DFT results

According to DFT (PBEsol), Ba2ZrPbO6 (space group P4/mmm) has a mean atomic volume of 15 Å3/atom.

At the DFT (LDA) level, fluorite-type CoSi2 (space group Fm-3m) (-1.5% uniaxial strain along [110]) shows a mean atomic volume of 12 Å3/atom. In the lab, unstrained CoSi2 (Fm-3m) shows a volume of 12.87 Å³/atom (diffraction).

At the DFT (PBE) level, RuPt5Ge2Si (space group No. 6) (ε_biax = -2% in the (100) plane) shows a mean atomic volume of 15 Å3/atom.

At the PET-MAD-S 1.6 (machine-learned potential) level, tetratantalum hafnium pentacarbide (HfTa4C5) (space group No. 12) shows a mean atomic volume of 11 Å3/atom.